compound  symmetry  system  theory  remark  result  measured
TiVO4  Cmmm, #65  (1 0 0)-oriented surface, 6.5 Å thick film  GGA-PBE  -  γ_surf 0.2 J/m²  -
Al4AsP3  P-43m  -  r²SCAN  -  calculated bandgap 1.6 eV  -
covellite CuS  P63/mmc  Br substituting for S (4-fold site), 16.7% Br  GGA-PBEsol  doubtful  DOS within ~0.4 eV of EF 0.545 states/eV per atom  -
TaAs2  C2/m, #12  neutral As vacancy (V_As) (6-fold site), As-rich chemical potentials, 36 atoms per supercell, biaxial ε∥ = -0.8% in (010)  GGA-PBE  doubtful: it includes the strain energy of another functional's geometry  ΔEf 2.3 eV  -
CoNi2Si6  Immm  (100) surface, 3.8 Å film  GGA-PBEsol  -  average nearest-neighbor distance ⟨dNN⟩ 2.288 angstrom; vertical distance between the film's topmost and bottommost nuclei 2.063 angstrom; shortest nearest-neighbor distance 2.282 angstrom  -
ordered Hg0.5Cd0.5Se  -  (11-20) film, approximately 9 Å thick  r2SCAN+D3(BJ)  -  valence band maximum below the vacuum level 5.9 eV  -
ordered Zr0.25Ti0.75O2  Cmmm, #65  neutral Ti vacancy (V_Ti) (site 2 of 2), relative to the pure elements, supercell of 24 atoms  GGA-PBEsol  -  ΔEf 15.2 eV  -
InGaAl2P4  P3m1  Si substituting for P (next to 4 Al), 25% Si  PBE+D3(BJ)  doubtful  net μ_spin per cell 0.306 μ_B; maximum local spin moment 0.096 μ_B  -
VNbS4  Cmmm  (100) surface, 16.4 Å film  GGA-PBEsol  -  DOS within ~0.2 eV of EF 0.731 states/eV per atom  -
K2Sn2CTe  P3m1  -  GGA-PBEsol  -  lattice parameter along the a axis 3.811 angstrom; c-axis lattice parameter 13.07 angstrom; D_calc 4.598 g/cm^3; average nearest-neighbor distance ⟨dNN⟩ 2.808 angstrom; shortest nearest-neighbor distance 2.307 angstrom  -
TaMnAl10  P312, #149  neutral Al vacancy (V_Al) (site 4 of 5), supercell of 36 atoms  GGA-PBE  -  DOS within ~0.4 eV of EF 0.367 states/eV per atom  -
trigonal LiNbO3  -  -  MACE-MPA-0+D3(BJ) (machine-learned potential)  -  V/N 11 A^3/atom  volume 10.62 Å³/atom (300 K, diffraction)
CuTe  -  sheet  GGA-PBE  -  work function 4.5 eV  -
FeTi2S4  C2/m  (001) surface, 10.1 Å film  GGA-PBEsol  -  DOS within ~0.2 eV of EF 0.529 states/eV per atom  -
VWCN  R3m, #160  O on the N site (O_N), 25% O substitution  PW91  -  DOS within ~0.4 eV of EF 0.521 states/eV per atom  -
RbK2AgCr2O8  P-3m1, #164  -  vdW-DF-cx  doubtful  hole eff. mass (directional harmonic avg.) 5.629 mₑ  -
Si3CO8  C2, #5  neutral O vacancy (V_O) (site 2 of 4), relative to the pure elements, supercell of 24 atoms  GGA-PBE  doubtful: it includes the strain energy of another functional's geometry  ΔEf 4.3 eV  -
InGa2N3  P3m1, #156  Mg on the Ga site (Mg_Ga) (site 2 of 4), 8.33% Mg substitution  GGA-PBEsol  doubtful: the moment doesn't fit the electron count, so bands are partly filled on this k-mesh  net μ_spin per cell 0.596 μ_B; maximum local spin moment 0.036 μ_B  -
Hf8AlGe3  P422, #89  -  PET-OMat-S (machine-learned potential)  -  V/N 20 A^3/atom  -
ordered W0.25Mo0.75S2  P-6m2, #187  neutral W self-interstitial (W_i), relative to the pure elements, supercell of 48 atoms  GGA-PBEsol  doubtful: it includes the strain energy of another functional's geometry  ΔEf 5.5 eV  -
NbSiC2  R3m, #160  -  GGA-PBE  -  lattice parameter along the a axis 3.207 angstrom; c-axis lattice parameter 16.70 angstrom; D_calc 4.857 g/cm^3; average nearest-neighbor distance ⟨dNN⟩ 1.966 angstrom; shortest nearest-neighbor distance 1.927 angstrom  -
MnGeO3  R3c, #161  -  GGA-PBE  -  maximum local spin moment 3.980 μ_B  MnGeO3 (orthopyroxene (enstatite type), Pbca): ordered moment 4.27 μB (for Mn, 4.2 K, first Mn sublattice, neutron diffraction)
Mo2N  R-3m, #166  -  GGA-PBEsol  -  ΔEf -0.4 eV per atom  Mo2N (I41/amd): formation enthalpy -69.61 kJ/mol (powder, 298 K, combustion calorimetry)
Ge2SiN4  I-42d, #122  C on the N site (C_N), 1 in every 16 substituted  HSE06@PBE  doubtful  calculated width of the largest electronic gap close to EF 2.256 eV  -